{"formula": "wurtzite ZnO", "sg": "P63mc", "xc": "HSE06+D3", "remark": "of the electrons alone, at long wavelengths", "refractive index (RI)": 1.93, "birefringence δ": 0.0146, "experimental value": "refractive index = 2.013 (zincite, at 589 nm), size of the birefringence = 0.016 (hexagonal, at 589 nm)"}
{"formula": "orthorhombic Rb4GeP4Se12", "sg": "No. 29", "xc": "B3LYP", "remark": "it relaxed far from the starting structure", "a [angstrom]": 15.214, "b-axis length [angstrom]": 7.974, "lattice parameter c [angstrom]": 25.373, "experimental value": "a = 14.188, b = 7.357, c = 24.291 Å (293 K, diffraction, on the paper's own axes)"}
{"formula": "MoPt2-type Pt2V", "sg": "No. 71", "xc": "vdW-DF-cx", "total magnetic moment per atom [μB per atom]": 0.0}
{"formula": "tetragonal TmPO4", "sg": "No. 141", "xc": "BLYP", "volume [Å³/atom]": 12, "experimental value": "volume = 11.62 Å³/atom (diffraction)"}
{"formula": "orthorhombic ZnHoCsTe3", "sg": "No. 63", "xc": "PBE+D3", "a [angstrom]": 4.344, "b-axis length [angstrom]": 16.720, "lattice parameter c [angstrom]": 11.502, "experimental value": "a = 4.376, b = 16.721, c = 11.582 Å (153 K, X-ray diffraction, on the paper's own axes)"}
{"formula": "cubic SnVFe2", "sg": "No. 225", "xc": "r2SCAN+rVV10, corrected for spin-orbit coupling", "formation enthalpy [eV atom⁻¹]": 0.0}
{"formula": "cementite-type Pd3Si", "xc": "rev-vdW-DF2", "formation enthalpy [eV atom⁻¹]": -0.6, "experimental value": "formation enthalpy = -253 kJ/mol, or -0.655 eV/atom (298 K)"}
{"formula": "rock-salt BaSe", "sg": "No. 225", "xc": "r2SCAN0", "shear modulus (isotropic average) [GPa]": 23.7, "Young's modulus (isotropic average) [GPa]": 59.2, "aggregate Poisson's ratio": 0.251, "C11 [GPa]": 90.3, "C12 [GPa]": 14.4, "C13 [GPa]": 14.4}
{"formula": "CuB2O4", "sg": "I-42d", "xc": "PBE+D3", "remark": "in its own antiferromagnetic order", "total magnetic moment per atom [μB per atom]": 0.0}
{"formula": "scheelite-type CaMoO4", "sg": "I41/a", "xc": "vdW-DF2", "bulk modulus K [GPa]": 76, "experimental value": "bulk modulus = 81 GPa (powellite, single crystal, 298 K, adiabatic)"}
{"formula": "LaFe4Sb12", "sg": "Im-3", "xc": "r2SCAN+rVV10", "v_L [km/s]": 4.59, "shear-wave speed [km/s]": 2.89, "Debye temperature [K]": 334, "experimental value": "longitudinal speed of sound = 4.6 km/s (skutterudite, 298 K, 99% dense), transverse speed of sound = 2.71 km/s (skutterudite, 298 K, 99% dense), Debye temperature = 315 K (skutterudite, 298 K, from elastic constants, 99% dense)"}
{"formula": "brownmillerite Co2Sr2O5", "sg": "No. 46", "xc": "r2SCAN+rVV10", "formation enthalpy [eV atom⁻¹]": -2.2}
{"formula": "cubic Yb", "sg": "No. 225", "xc": "rev-vdW-DF2", "a [angstrom]": 5.106, "experimental value": "a = 5.46 Å (fcc, 298 K)"}
{"formula": "CsCl-type TlBr", "xc": "optB88-vdW", "remark": "without LO-TO splitting", "highest phonon wavenumber at q = 0 (without LO–TO splitting) [cm⁻¹]": 41, "experimental value": "zone-centre TO phonon = 43 cm⁻¹ (table mostly at 300 K)"}
{"formula": "Mn2Mo3O8", "sg": "P63mc", "xc": "LDA", "total magnetic moment per atom [μB per atom]": 0.0}
{"formula": "rock-salt KBr", "xc": "B3LYP", "zone-centre transverse optical phonon frequency [cm⁻¹]": 99.1, "experimental value": "zone-centre TO phonon = 114 cm⁻¹"}
{"formula": "half-Heusler LuPtBi", "sg": "F-43m", "xc": "SCAN", "volume [Å³/atom]": 24}
{"formula": "orthorhombic IrCaO3", "sg": "No. 63", "xc": "vdW-DF3-opt2", "formation enthalpy [eV atom⁻¹]": -1.9}
{"formula": "jadarite LiNaHSiB3O8", "xc": "LAK", "formation enthalpy [eV atom⁻¹]": -2.5}
{"formula": "B2 OsTi", "xc": "r2SCAN+D4", "a [angstrom]": 3.075, "experimental value": "a = 3.07 Å (CsCl type)"}
{"formula": "Li3NiCoMnO6", "sg": "C2", "xc": "BEEF-vdW", "Ni spin magnetic moment m_s [μ_B]": 1.52, "Mn spin magnetic moment m_s [μ_B]": 2.53}
{"formula": "monoclinic WO3", "sg": "No. 14", "xc": "SCAN", "a [angstrom]": 7.268, "b-axis length [angstrom]": 7.532, "lattice parameter c [angstrom]": 10.524, "lattice angle β [°]": 132.89, "experimental value": "a = 7.297, b = 7.528, c = 7.68 Å (monoclinic, powder, P21/n setting, XRD Rietveld refinement, on the paper's own axes)"}
{"formula": "monoclinic CrPbO4", "xc": "revPBE+D3", "remark": "D3 may have made this false", "bulk modulus K [GPa]": 32, "experimental value": "bulk modulus = 57 GPa (powder, 295 K, X-ray diffraction in a diamond cell)"}
{"formula": "orthorhombic SiP", "sg": "No. 36", "case": "after r2SCAN+rVV10 structural relaxation", "xc": "QSGW with the vertex", "theoretical minimum direct energy gap [eV]": 2.28, "experimental value": "band gap = 1.71 eV"}